How well do first-principles methods describe Tm(OH)2Cl (P21/m)?

Volume. In the lab it is 11.73 Å³/atom (140 K, diffraction). Calculations give 11.4 Å³/atom with optB86b-vdW, 11.25 Å³/atom with vdW-DF-cx, 11.94 Å³/atom with DFT (PBE) and 11.22 Å³/atom with r2SCAN+rVV10.